BaFe2S4 (I4/m) was studied in AM05, where its theoretical band gap equals 0.00 eV.
Within rigid-ion Morse (force field), Zn4SnSiO8 (F-43m) is found to have a cell volume per atom of 10.5 Å3/atom.
Within PBE+D3(BJ), Ga4TeSe2S (P3m1, No. 156) is found to have an a-axis lattice constant of 3.819 Å, a length of lattice vector c of 15.87 Å, a density ρ of 4.942 g/cm3, a mean distance to the closest neighbouring atom of 2.474 Å, a minimum first-shell distance around Te of 2.612 Å and a longest Te bond length in the first coordination shell of 2.612 Å.
Within HSE06@PBE, Ge2SeSO6 (Pm, No. 6) is found to have a theoretical Eg (direct) of 3.978 eV.
CsRbO (F-43m) (-1% biaxial strain in the (001) plane) was studied in SevenNet-l3i5 (machine-learned potential), where its cell volume per atom equals 28.9 Å3/atom.
WMoGeSi3 (Amm2, No. 38) (ε_biax = -0.5% in the (100) plane) was studied in DFT (PBEsol), where its cell volume per atom equals 13.6 Å3/atom.
Within DFT (PBE), LaSi2 (P6/mmm) is found to have a density ρ of 4.983 g/cm3, a mean distance to the closest neighbouring atom of 2.676 Å, an a-axis lattice constant of 4.148 Å, a length of lattice vector c of 4.364 Å and an average distance from the La site to its 6 nearest neighbors of 3.240 Å. In the lab, LaSi2 (tetragonal, ThSi2 type, I41/amd) shows a density of 5 g/cm³.
In2Ga3N5 (R3m) was studied in GFN1-xTB (tight binding), where its cell volume per atom equals 14.5 Å3/atom.
WMoN2 (P63/mmc) (-0.75% biaxial strain in the (0001) plane) was studied in PET-OMat-S (machine-learned potential), where its energy difference ΔE with respect to the unstrained lattice equals 2.718 meV/atom and its average in-plane stress (σxx + σyy)/2 (tensile > 0) equals -5.771 GPa.
Within DFT (PBE), TiTaCu2 (Fm-3m) is found to have a C44 of 58.11 GPa, an orientationally averaged unscreened plasma frequency of 3.544 eV, a ρ0λ averaged over transport directions of 11.11 10⁻¹⁶ Ω m² and a ν_VRH of 0.412.
Ti2Ru4PtAl3 (R3m, No. 160) (uniaxial [0001] strain of -3%) was studied in r2SCAN meta-GGA, where its density of states within about 0.2 eV of the Fermi energy equals 0.308 states/eV per atom, its energy difference ΔE with respect to the unstrained lattice equals 12.85 meV/atom and its uniaxial stress σ (positive in tension) equals -9.969 GPa.
Within PBE+D3, GeO2 (germanium(IV) oxide) (P42/nmc, No. 137) is found to have a cell volume per atom of 11.9 Å3/atom. Measurements on GeO2 (P42/mnm) find a volume of 9.22 Å³/atom (diffraction).
cubic Sr2ZnMoO6 was studied in DFT (PBEsol), where its cell volume per atom equals 12.3 Å3/atom. When Sr2ZnMoO6 (I4/m) is measured, the volume is 12.46 Å³/atom (diffraction).
Mg3RuC4 (Immm) was studied in DFT (PBEsol), where its cell volume per atom equals 11.0 Å3/atom.
Within PET-MAD-S 1.6 (machine-learned potential), Ba3Mg2Hf3Sb10 (Amm2, No. 38) (remark: without LO-TO splitting) is found to have a highest Γ-point phonon frequency of 257 cm-1.
In5PSb4 (R3m) was studied in DFT (PBE), where its cell volume per atom equals 34.4 Å3/atom.
Within PBE+D3(BJ), TaWS4 (P-6m2, No. 187) (ε_biax = -1.5% in the (0001) plane) is found to have a cell volume per atom of 17.6 Å3/atom.
PbGePAs (R3m, No. 160) was studied in PBE+D3(BJ), where its cell volume per atom equals 28.8 Å3/atom.
MnRu (Pm-3m, No. 221) was studied in r²SCAN+rVV10, where its DOS spin polarization near EF equals 61.77 % and its largest local magnetic moment (spin contribution) equals 3.382 μ_B.
Within DFT (PBE), Mn3Ni9Ga4 (P4/mmm, No. 123) (ε_biax = +0.8% in the (001) plane) is found to have a cell volume per atom of 12.1 Å3/atom.
Within r2SCAN meta-GGA, Ni3Fe (C2/m, No. 12) (ε_biax = +1% in the (001) plane) is found to have a density of states within about 0.2 eV of the Fermi energy of 1.023 states/eV per atom, a ⟨vF⟩ of 3.009 10⁵ m/s, a DOS spin polarization near EF of -71.57 % and a largest local magnetic moment (spin contribution) of 3.049 μ_B. Experiment gives unstrained Ni3Fe (Cu3Au type, Pm-3m) an ordered moment of 2.97 μB (for Fe, ordered, neutron diffraction).
Within DFT (PBE), FeCoNi2 (Pmm2) (-2% biaxial strain in the (001) plane) is found to have a density of states within about 0.2 eV of the Fermi energy of 0.714 states/eV per atom, a DOS spin polarization near EF of -53.94 % and a largest local magnetic moment (spin contribution) of 2.721 μ_B.
W2Ta (P-3m1) was studied in DFT (PBE), where its cell volume per atom equals 16.7 Å3/atom.
Mg2LaNi9 (R-3m, No. 166) (ε_biax = -1% in the (0001) plane) was studied in DFT (PBEsol), where its density of states within about 0.4 eV of the Fermi energy equals 1.008 states/eV per atom, its largest local magnetic moment (spin contribution) equals 0.232 μ_B, its energy difference ΔE with respect to the unstrained lattice equals 2.526 meV/atom and its average in-plane stress (σxx + σyy)/2 (tensile > 0) equals -2.948 GPa.
zinc-blende gallium monophosphide (F-43m, No. 216) (uniaxial [110] strain of +2%) was studied in DFT-LDA, where its hole effective mass (harmonic mean over directions) equals 0.205 m₀, its energy difference ΔE with respect to the unstrained lattice equals 3.413 meV/atom and its uniaxial stress σ (positive in tension) equals 2.718 GPa. In the lab, unstrained GaP (cubic, F-43m) shows a hole mass of 0.6 m_e.
Within DFT (PBEsol), RuCo2NiSi8 (P2/m, No. 10) (-3.6% (100) biaxial strain, out-of-plane dimension fixed) is found to have a density of states within about 0.4 eV of the Fermi energy of 0.320 states/eV per atom.
PdNiGeSi (Pmn21, No. 31) (ε_biax = -0.5% in the (100) plane) was studied in PET-OMat-S (machine-learned potential), where its energy difference ΔE with respect to the unstrained lattice equals 0.241 meV/atom and its average in-plane stress (σxx + σyy)/2 (tensile > 0) equals -0.510 GPa.
Within r2SCAN meta-GGA, rock-salt titanium(III) nitride is found to have a formation energy of -1.92 eV per atom. Experiment gives TiN (Fm-3m) a formation enthalpy of -334.4 kJ/mol (298 K).
GeC5Si2 (Cm, No. 8) (ε = +2% along [100], all other strain components zero) was studied in mBJ, where its theoretical Eg (direct) equals 2.408 eV.
Within DFT (PBEsol), V2CN (R-3m, No. 166) is found to have a theoretical band gap of 0.00 eV.
PbZrO3 (P4mm) (-2% biaxial strain in the (001) plane) was studied in r²SCAN+rVV10, where its hole effective mass (harmonic mean over directions) equals 0.542 m₀.
Within PET-MAD-S 1.6 (machine-learned potential), LaAlO3 (lanthanum aluminium oxide) (Imma, No. 74) is found to have a ΔE relative to R-3c of 0.09 meV/atom.